Simulation summary

PBE run on rhombohedral Y4Fe9Ge2Si3 (R-3m, no. 166) finished: volume = 15 Å³ per atom
PBEsol run on rhombohedral PbSrNF (R3m, no. 160) (remark: doubtful) finished: volume = 20 Å³ per atom
r2SCAN run on orthorhombic BiNbTe4 (bismuth niobium telluride) (Imma, no. 74) finished: volume = 35 Å³ per atom
PBE+D3(BJ) run on trigonal NbSbBr (P3m1, no. 156) finished: volume = 23 Å³ per atom
PBEsol run on tetragonal Ba3Sc2S6 (barium scandium sulfide) (I4/mmm, no. 139) finished: volume = 27 Å³ per atom
r2SCAN run on rhombohedral NaCu4Sb2 (sodium copper antimonide) (R-3m, no. 166) finished: volume = 19 Å³ per atom
vdW-DF run on Ti2W2NiCu3 (I4mm) finished: volume = 15 Å³ per atom
PBEsol run on monoclinic ordered Ge1.5SnSi0.5N4 (Pm, no. 6), uniaxial strain ε = +1% along [100] finished: volume = 13 Å³ per atom
GFN1-xTB (tight binding) run on monoclinic CoNi3Si8 (cobalt nickel silicide) (C2/m, no. 12), +1% biaxial strain parallel to (100) finished: volume = 15 Å³ per atom
SevenNet-l3i5 (machine-learned potential) run on 27R-silicon carbide (R3m, no. 160) finished: volume = 10 Å³ per atom [experiment: volume = 10.34 Å³/atom (27-layer polytype, diffraction)]
optB88-vdW run on monoclinic TiSn3S5Se3 (Pm, no. 6) finished: volume = 24 Å³ per atom
PET-OMat-S (machine-learned potential) run on trigonal ordered Mg0.5Cd0.5CaO2 (P3m1, no. 156) finished: volume = 15 Å³ per atom
MACE-MPA-0 (machine-learned potential) run on orthorhombic ordered Sn0.25Ge0.5Si0.25O2 (Pmmn, no. 59) finished: volume = 10 Å³ per atom
PBE run on body-centered cubic ruthenium finished: volume = 14 Å³ per atom [experiment: Ru (P63/mmc): volume = 13.55 Å³/atom (diffraction)]
MACE-MPA-0 (machine-learned potential) run on GeGa2Te4 (I-4m2) finished: volume = 28 Å³ per atom
PBE run on rhombohedral CaGeS2 (R-3m, no. 166) finished: volume = 22 Å³ per atom